Computed values

| crystal | space group | case | functional | calculated E_gap [eV] | measured |
|---|---|---|---|---|---|
| Pb2SSe | No. 141 | (1 1 0) facet, 4.2 Å thin film | HSE06 | 2.3 | bulk PbS0.5Se0.5 (alloy, Fm-3m): band gap 0.33 eV (300 K) |
| HfSTe | - | sheet | HSE06 | 0.6 | - |
| SrZn2 | - | (10-11) film, about 14 Å thick | HSE06 | 0.0 | - |
| Zn2Sn2GeO8 | No. 12 | (1 0 0) facet, 15.6 Å thin film | PBEsol | 1.8 | - |
| InHBr | C2/m | (001) surface, 4.5 Å film | HSE06 | 3.7 | - |
| Nb6WRh | No. 139 | (1 0 0) facet, 6.8 Å thin film | HSE12 | 0.0 | - |
| Ba2SrSeO6 | No. 225 | (1 1 0) facet, 5.9 Å thin film | mBEEF | 1.8 | - |
| Li6Ce2Bi3As | Cm | - | PBEsol | 0.0 | - |